Computed values

## Ag₂CuAl₂ in #71, biaxial ε_∥ = -1%, (001) plane
DFT-PBE results
a-axis length: 2.951 angstrom
unit-cell parameter b: 3.885 angstrom
lattice parameter c: 13.70 angstrom
theoretical density: 7.049 g/cc
mean NN distance: 2.683 angstrom
distance from aluminum to the closest atom in its first coordination shell: 2.647 angstrom

## Hf₃SiO₈ in #12, biaxial ε_∥ = -1%, (010) plane
HSE06@PBE results
calculated band gap: 4.5 eV

## CoNiGeSi in #31
rev-vdW-DF2 results
calculated band gap: 0.0 eV

## AuInTe₂ in #156
DFT-PBEsol results
remark: doubtful
⟨v_F⟩: 3.112 10⁵ m/s

## TiBr2 in Fm-3m
r²SCAN+rVV10 results
calculated band gap: 1.7 eV

## Ti₅V₃Si₈ in #65, +1% uniaxial deformation along [001]
DFT-r2SCAN results
density of states N(E) averaged over approximately E_F ± 0.4 eV: 0.632 states/eV per atom

## IrRh in P4/mmm, -1.5% biaxial strain in the (001) plane
vdW-DF-cx results
volume: 14 A^3/atom

## PdNi in #129
PET-OMat-S (machine-learned potential) results
lowest zone-center optical phonon frequency (negative if imaginary): 113.8 1/cm

## SnI₄ in #215
rev-vdW-DF2 results
modulus of rigidity (Hill average): 3.78 GPa
isotropic Young's modulus in the Voigt–Reuss–Hill (VRH) scheme: 9.30 GPa
c11: 9.35 GPa
c12: 3.96 GPa
c44: 4.74 GPa

## As₂Se₃, two-dimensional crystal
PBEsol+D3 results
electron affinity χ: 3.8 eV

## FeCoC₂O₆ in #148, biaxial ε_∥ = -0.8%, (0001) plane
DFT (LDA) results
net spin moment: 0.7 μ_B/atom

## Al₃PAsSb in #156
PET-OMat-S (machine-learned potential) results
compression modulus: 63 GPa

## VSn₃S₄Se₄ in #164
DFT (LDA) results
density of states N(E) averaged over approximately E_F ± 0.4 eV: 0.282 states/eV per atom
spin polarization P close to the Fermi level: 53.65 %
maximum local spin moment: 1.177 μB

## GaSb in #119
PET-MAD-S 1.6 (machine-learned potential) results
volume: 23 A^3/atom

## ordered Hf₀.₄Zr₀.₂Ti₀.₄N in #44, biaxial ε_∥ = -0.8%, (100) plane
DFT (LDA) results
density of states N(E) averaged over approximately E_F ± 0.2 eV: 0.355 states/eV per atom
strain energy: 2.548 meV atom⁻¹
avg. in-plane stress (+ = tension): -5.006 GPa

## KTaO3 in Pm-3m
MACE-MPA-0+D3(BJ) (machine-learned potential) results
volume: 13 A^3/atom
measured: volume = 12.69 Å³/atom (298 K, diffraction)